Computed values

- zinc metatitanate (Cmc21), ε = +3% along [010], all other strain components zero: HSE06 calculated band gap 4.0 eV; vs lab value: unstrained ZnTiO3 (R-3): band gap = 3.1 eV
- Al5In2Sb4As3 (R3m), at 3 gigapascals: PBEsol (remark: without LO-TO splitting) highest zone-center phonon 380 cm⁻¹
- KRbAsOF5 (Imm2): r2SCAN+D4 highest zone-centre vibration of the computed cell 874.1 cm⁻¹, energy of mixing from Rb2AsOF5 and K2AsOF5 in the I4mm structure 4.529 meV/atom
- CdSiCl6 (R-3): SG4 lowest optical phonon at the zone centre (negative if imaginary) 65.94 cm⁻¹, mean electronic relative permittivity 4.027, long-wavelength refractive index (mean over directions) 2.007, birefringence (extraordinary less ordinary index) 0.064
- W2MnSe4Te2 (P3m1): rVV10 (remark: not the ground state) volume 23 Å³ per atom
- GaTiSi (Cmcm), at 6 gigapascals: HSE06 volume 14 Å³ per atom
- Bi3S3O2 (I4/mmm), uniaxial strain ε = +1.5% along [100]: r2SCAN+D3(BJ) energy relative to the unstrained cell 1.458 meV/atom, uniaxial stress, positive in tension 1.515 GPa
- AlRuTi4N2 (P-6m2): PET-MAD-S 1.6 (machine-learned potential) formation energy -1.3 eV per atom
- ZnCa3O4 (Cmmm): HSE06 calculated band gap 4.7 eV
- HfNbTiN3 (P312): r2SCAN+rVV10 density of states within about 0.4 eV of the Fermi level 0.508 states/eV per atom
- Sn2PbC (I-42d): PBEsol bulk modulus 63 GPa
- Co4N (Pm-3m): r2SCAN density of states within about 0.2 eV of the Fermi level 0.974 states/eV per atom, spin polarisation near the Fermi level -79.85 %, largest spin moment on one atom 2.099 μB; vs lab value: Co4N (Pm-3m): ordered moment = 1.48 μB (film, for Co, 300 K, XMCD)